Task: estimate the hybrid DFT (HSE06) result for C2InLa6Sb (space group Fm-3m).
Answer: bulk modulus 66 GPa

Q: What does DFT (LDA) give for AgTeS2 (space group Pmn21) (remark: doubtful: the average over energy may be far from the value at the Fermi level itself, and can even change the other way)?
A: The density of states within about 0.2 eV of the Fermi level is 0.211 states/eV per atom.

Q: What does G0W0+BSE give for Li2BaSiO4 (lithium barium orthosilicate) (space group I-42m) (+1% biaxial strain in the (100) plane)?
A: The median energy of the optical transitions is 10.69 eV.

Task: estimate the MS1 result for Ag2InNiF8 (space group P2/m) (remark: doubtful: it includes the strain energy of another functional's geometry).
Answer: energy of formation -1.8 eV/atom

Task: estimate the DFT-PBEsol result for Rh2Ta3V (space group Fmm2).
Answer: density of states within about 0.2 eV of the Fermi level 0.821 states/eV per atom

Task: estimate the DFT (LDA) result for half-Heusler GeNiTi.
Answer: elastic constant C44 105.1 GPa, Poisson's ratio (Hill average) 0.268, longitudinal speed of sound in a polycrystal 6.567 km/s, transverse speed of sound in a polycrystal 3.696 km/s and elastic Debye temperature 507.1 K

Q: What does optB88-vdW give for BiNbO6Sn2 (space group R3)?
A: The mean electron mass is 1.19 m_e.

Q: What does hybrid DFT (HSE06) give for SrInAs (space group P-6m2) (remark: doubtful: the cell is unstable against strain in DFT)?
A: The elastic constant C11 is 18.88 GPa, the elastic constant C12 is 104.6 GPa, the elastic constant C13 is 11.69 GPa, the elastic constant C33 is 50.56 GPa and the elastic constant C44 is 21.93 GPa.

Q: What does DFT (LDA) give for CrIr6V (space group P4/mmm)?
A: The net moment is 0.2 μB/atom.

Q: What does DFT (r2SCAN) give for CuPt5 (space group P4/mmm)?
A: The density of states within about 0.2 eV of the Fermi level is 1.482 states/eV per atom and the energy relative to the Cmmm structure is 47.87 meV/atom.

Task: estimate the hybrid DFT (HSE06) result for BaLi2Nb2O7 (space group I4/mmm).
Answer: theoretical smallest direct gap 3.372 eV

Q: What does DSH give for Al2Cd2F2GeO8Si (space group C2) (-2.4% uniaxial strain along [010], other dimensions held)?
A: The theoretical band gap is 6.5 eV.

When unstrained CsMnCl3 (CsMnCl3 I (rhombohedral, 9-layer), R-3m) is measured, the density is 3.48 g/cm³ (immersion).
Task: estimate the DFT-PBEsol result for CsMnCl3 (space group Pm-3m) (+3% biaxial strain in the (001) plane).
Answer: density 3.749 g/cm³, mean distance to the nearest neighbour 2.722 Å, shortest distance from Cl to its first shell of neighbours 2.449 Å, longest distance from Cl to its first shell of neighbours 2.579 Å and strain normal to the (001) plane -2.162 %

Task: estimate the hybrid DFT (HSE06) result for AlCu6Ni (space group P4/mmm).
Answer: energy of formation -0.1 eV/atom

Task: estimate the hybrid DFT (HSE06) result for N4S3SeSr10 (space group P1).
Answer: lattice constant a 7.423 Å, lattice constant b 7.451 Å, lattice constant c 9.465 Å, density 4.022 g/cm³, mean distance to the nearest neighbour 2.646 Å and shortest distance from S to its first shell of neighbours 2.955 Å

Task: estimate the EV93 result for Cd3STe2 (space group Imm2) (on the lattice of Hg3STe2).
Answer: mean electron mass 0.13 m_e

Q: What does optPBE-vdW give for Au2BiIn (space group Pmmm)?
A: The density of states within about 0.2 eV of the Fermi level is 0.457 states/eV per atom and the mean Fermi velocity is 9.830 10⁵ m/s.

Q: What does PET-OMat-S (machine-learned potential) give for ClHLi2 (space group R-3m) (remark: without LO-TO splitting)?
A: The top optical phonon is 743 cm-1.

Task: estimate the hybrid DFT (HSE06) result for MgOSc2Sn (space group P4/mmm).
Answer: density of states within about 0.2 eV of the Fermi level 0.413 states/eV per atom

Q: What does OFR2 give for W2Ru5Co (space group Amm2)?
A: The volume is 14 Å³/atom.

Task: estimate the DFT-PBEsol result for AgO6V2 (space group P-1) (at 4 GPa).
Answer: net moment 0.0 μB/atom

Task: estimate the DFT-PBEsol result for MoN4Na2Si (space group I-4) (remark: without LO-TO splitting).
Answer: top optical phonon 1017 cm-1

Q: What does DFT (r2SCAN) give for Br6CsK4Rb (space group C2/m)?
A: The theoretical band gap is 4.9 eV.

Q: What does PBEsol+D3(BJ) give for Ag2In2STe3 (space group C2) (at 6 GPa)?
A: The theoretical band gap is 0.5 eV.

Q: What does MS0 give for F2FeS6 (space group P-1) (spins alternating (100) planes)?
A: The net moment is 0.0 μB/atom.

Task: estimate the r²SCAN+D3(BJ) result for Hf2Se6Ti (space group C2/m) (+1% uniaxial strain along [010]).
Answer: energy relative to the unstrained cell 0.812 meV/atom and uniaxial stress, positive in tension 1.172 GPa

Q: What does rVV10 give for CO2 (carbon dioxide) (space group Pa-3) (at 8 GPa)?
A: The mean electron mass is 1.06 m_e.

Experimentally, unstrained Bi (R-3m) has a volume of 35.38 Å³/atom (diffraction).
Task: estimate the DFT-PBEsol result for bismuth-IV (+3% uniaxial strain along [001]).
Answer: volume 31 Å³/atom

In the lab, AgNCO (Cmcm) shows a = 3.88, b = 10.752, c = 5.804 Å (crystal structure redetermination, on the paper's own axes). In the lab, AgNCO (orthorhombic, Cmcm) at ambient pressure shows a density of 4.107 g/cm³ (single crystal, X-ray density, X-ray diffraction).
Q: What does r²SCAN+D3(BJ) give for AgNCO (space group Cmcm) (at 4 GPa)?
A: The lattice constant a is 3.199 Å, the lattice constant b is 11.14 Å, the lattice constant c is 5.743 Å, the density is 4.864 g/cm³, the mean distance to the nearest neighbour is 1.433 Å and the shortest distance from O to its first shell of neighbours is 1.241 Å.

Task: estimate the hybrid DFT (HSE06) result for UFeSe3 (space group Cmcm).
Answer: net moment 0.4 μB/atom

Q: What does DFT-PBEsol give for BaMn2Pb2 (space group I4/mmm)?
A: The density is 8.421 g/cm³, the mean distance to the nearest neighbour is 2.920 Å, the lattice constant a is 4.687 Å, the lattice constant c is 11.88 Å and the mean distance from the Pb site to its 5 nearest neighbours is 2.812 Å.

In the lab, Ca3SiO (Imma) shows a = 6.67, b = 9.43, c = 6.67 Å (powder X-ray diffraction, on the paper's own axes).
Task: estimate the DFT (r2SCAN) result for Ca3SiO (space group Imma).
Answer: lattice constant a 6.651 Å, lattice constant b 9.409 Å, lattice constant c 6.676 Å, density 2.613 g/cm³ and mean distance to the nearest neighbour 2.509 Å